Simulation summary

The (001) face of tetragonal cesium fluoride (CsF2) (space group I4/mmm) (17.8 Å thick film) was studied in DFT-PBEsol, where its calculated Eg equals 0.00 eV.

The (110) surface of Sc3Ag2Ga4 (space group C2/m) (11.8 Å film) was studied in HISS (remark: doubtful: it includes the strain energy of another functional's geometry), where its surface formation energy equals 1.24 J/m².

The (001) face of monoclinic potassium hexabromoosmate (space group C2/m) (11.9 Å thick film) was studied in DFT-PBEsol, where its surface formation energy equals 0.07 J/m².

Within HISS, the (110) face of orthorhombic ordered CoNiGe0.5Si1.5 (space group Fmm2) (6.6 Å thick film) (remark: doubtful) is found to have an E_vac − EF of 4.84 eV.

Within DFT (LDA), monoclinic lanthanum platinum germanide (LaPtGe3) (space group P2/m) is found to have an electronic density of states near the Fermi level (within about 0.4 eV) of 0.351 states/eV per atom.

Within DFT-PBEsol, FeCo4Sb4 (space group I4/m) is found to have a magnetic moment of 0.37 Bohr magnetons per atom.

The (11-20) face of trigonal lanthanum gallium germanide (LaGa2Ge2) (space group P-3m1) (8.8 Å thick film) was studied in BEEF-vdW, where its E_vac − EF equals 3.85 eV.

Within DFT-HSE06, the (010) surface of CsAsH2 (space group Cm) (14.8 Å film) is found to have an ionisation energy of 3.86 eV.

The (311) face of L12 Rh3Sc (3.5 Å thick film) was studied in DFT-r2SCAN, where its surface formation energy equals 2.38 J/m².

The (100) face of tetragonal strontium ruthenium germanide (SrRuGe3) (space group I4mm) (13.3 Å thick film) was studied in N12 (remark: doubtful: it includes the strain energy of another functional's geometry), where its surface formation energy equals 0.93 J/m².

Within PET-OMAD-S (machine-learned potential), rhombohedral ordered In0.8Ga0.2As (space group R3m) is found to have a mean atomic volume of 27.2 Å^3/atom.

orthorhombic rubidium lithium fluoride (RbLi2F3) (space group Immm) was studied in r2SCAN+SOC, where its electron effective mass m* equals 0.57 mₑ.

The (010) face of monoclinic La3Rh2In3 intermetallic (space group C2/m) (9.6 Å thick film) was studied in DFT-HSE06, where its electronic density of states near the Fermi level (within about 0.2 eV) equals 0.637 states/eV per atom.

Manganese incorporated on the iron sublattice (Mn_Fe) in orthorhombic rubidium iron sulfide (RbFeS2) (space group Immm) (1 of 8 replaced) was studied in DFT (LDA) (remark: doubtful: it includes the strain energy of another functional's geometry), where its substitution energy equals -0.23 eV.

Within HSE06+D3, a nanosheet of monoclinic BiAs3S6 (space group P21/m) (2-layer) is found to have a calculated Eg^dir of 1.539 eV.

Within r2SCAN+SOC, a neutral W-on-Mo antisite in W5Mo2 (space group R-3m) (28-atom cell) is found to have an electronic density of states near the Fermi level (within about 0.4 eV) of 0.451 states/eV per atom.

Within r2SCAN+SOC, the (11-20) face of trigonal barium lanthanum zinc silicide (BaLaZn2Si2) (space group P-3m1) (4.2 Å thick film) is found to have an E_vac − EF of 2.60 eV.

Hafnium incorporated on the titanium sublattice (Hf_Ti) (8-fold site) in monoclinic cesium titanium sulfide (Cs4Ti3S14) (space group C2/c) (1 of 6 replaced) was studied in DFT-PBEsol, where its calculated widest band gap in the vicinity of the Fermi level equals 1.255 eV and its calculated E_LUMO − E_HOMO equals 1.255 eV.

Within r2SCAN-L, a neutral vacancy on the vanadium sublattice (v_V) in cubic ZrTaV4 intermetallic (space group F-43m) (periodic cell with 24 atoms) is found to have an electronic density of states near the Fermi level (within about 0.4 eV) of 1.495 states/eV per atom.

The (010) surface of SrAuIn (space group Pnma) (4.7 Å film) was studied in DFT-PBEsol, where its calculated Eg equals 0.00 eV.

A neutral silicon-on-germanium antisite defect (Si_Ge) in orthorhombic Sn2GeSi9 (space group Pmm2) (periodic cell with 48 atoms) was studied in DFT-PBEsol, where its calculated E_LUMO − E_HOMO equals 0.000 eV.

Tellurium incorporated on the antimony sublattice (Te_Sb) in tetragonal sodium magnesium antimonide (NaMgSb) (space group P4/nmm) (1 of 16 replaced) was studied in DFT-HSE06, where its calculated widest band gap in the vicinity of the Fermi level equals 1.521 eV and its calculated E_LUMO − E_HOMO equals 0.000 eV.

rhombohedral MoLiNa2O3F3 (space group R3) was studied in vdW-DF3-opt1, where its calculated Eg equals 3.87 eV.

The (110) surface of LaZnAl (space group C2/m) (3.9 Å film) was studied in DFT-PBEsol, where its surface formation energy equals 1.36 J/m².

tetragonal RhGa3 intermetallic (space group P42/mnm) was studied in DFT-HSE06 (remark: doubtful: it includes the strain energy of another functional's geometry), where its ΔHf equals -0.58 eV/atom. In experiments on it, the formation enthalpy is -179.6 kJ/mol (powder, high-temperature direct synthesis calorimetry).

The (001) face of orthorhombic calcium chromium nitride (Ca3CrN3) (space group Cmcm) (12.5 Å thick film) was studied in r2SCAN+rVV10, where its highest spin moment of any atom equals 0.781 Bohr magnetons.

Within r2SCAN+rVV10, tetragonal Nb5Cr4Fe intermetallic (space group P4/mmm) (remark: doubtful: it includes the strain energy of another functional's geometry) is found to have a ΔHf of 0.13 eV/atom.

Within DFT-r2SCAN, Ge substituting for Si (site 4 of 7) in Si6C (space group I-4m2) (8.33% Ge) is found to have a lattice parameter a of 3.640 Å, a c-axis length of 36.00 Å, an average distance from the dopant site to its 4 nearest neighbors of 2.331 Å and a change in average atomic volume of 0.715 %.

triclinic ReMg7P4N12 (space group P1) (distant pair) was studied in DFT-r2SCAN (remark: doubtful: the cell isn't fully relaxed), where its cell spin magnetic moment equals 6 Bohr magnetons, its highest spin moment of any atom equals 1.540 Bohr magnetons and its pair interaction energy (negative = attractive) equals 0.005 eV.

Within DFT-r2SCAN, the (11-20) surface of NaBC (space group P63/mmc) (7.0 Å film) is found to have a surface formation energy of 1.47 J/m².

A neutral vacancy on the selenium sublattice (V_Se) (site 3 of 3) in trigonal ordered W0.5Mo0.5Se0.75Te1.25 (space group P3m1) (periodic cell with 36 atoms) was studied in r2SCAN+rVV10, where its mean radial displacement of the defect's first coordination shell (positive outward) equals -0.131 Å and its greatest distance moved by any host atom equals 0.145 Å.

Within r2SCAN+rVV10, the (11-20) face of trigonal TaZr2SiC4 (space group P3m1) (8.5 Å thick film) is found to have an E_vac − EF of 3.25 eV.